First-principles data

According to PBE, monoclinic ordered Ge0.5Sn0.5O2 [P2_1/m] has a hole effective mass (harmonic mean over directions) of 2.165 m_0.

According to RPBE, PdPb4 [Ccce] (remark: doubtful: it includes the strain energy of another functional's geometry) has a ΔH_f of -0.1 eV/atom.

According to LDA, a free-standing 2D crystal of tantalum disulfide (two layers, turned 180°, S over a hollow) has a density of states within about 0.2 eV of the Fermi energy of 0.706 states/eV per atom.

According to r²SCAN+rVV10+SOC, a free-standing 2D crystal of tungsten disulfide (two layers, parallel, S over W) (remark: doubtful) has an ionization potential of 5.5 eV.

According to PET-MAD-S 1.6+D3(BJ) (machine-learned potential), trigonal Cs2MgCdBr6 [P-3m1] (1 + 1 superlattice) has a compression modulus of 16 GPa.

According to PBE, orthorhombic Ag5CuIn2 [Pmm2] has a ΔH_f of 0.0 eV/atom.

According to PBE, rocksalt scandium nitride [Fm-3m] has a compression modulus of 199 GPa. Experimentally, ScN (Fm-3m) has a bulk modulus of 221 GPa (powder, synchrotron XRD in a diamond anvil cell to 53.9 GPa).

According to PBE+D3(BJ), a free-standing 2D crystal of Sb2Se2Te (two layers, turned 180°, Se over Te) has a binding energy per unit area between the two layers of 0.240 J/m^2.

At the PBE+D3(BJ) level, a sheet of PtSe2 (two layers, turned 180°, Se over Se) shows a CBM depth below vacuum of 4.5 eV.

At the LAK level, orthorhombic FeMnPdNi [Pmmm] shows a density of states within about 0.4 eV of the Fermi energy of 0.503 states/eV per atom, a spin polarization P close to the Fermi level of -51.60 % and a maximum site-projected spin moment of 3.793 μ_B.

According to r2SCAN, rhombohedral LiBiTi2O6 [R3] has a ΔH_f of -2.6 eV/atom.

At the r²SCAN+D3(BJ) level, monoclinic Mo4S4Se3Te [Pm] shows a ΔH_f of -0.8 eV/atom.

According to r2SCAN, AuCu3-type ThSn3 has a density of states within about 0.4 eV of the Fermi energy of 0.667 states/eV per atom.

At the LDA level, a free-standing 2D crystal of ZrSeTe shows a work function Φ of 5.2 eV.

At the PBE0@PBE level, a free-standing 2D crystal of tungsten dioxide shows a theoretical E_g (direct) of 3.340 eV.

At the PET-MAD-S 1.6 (machine-learned potential) level, trigonal Cd4BiAsCl2 [P3m1] (1 + 1 superlattice) shows a ΔH_f of -0.4 eV/atom.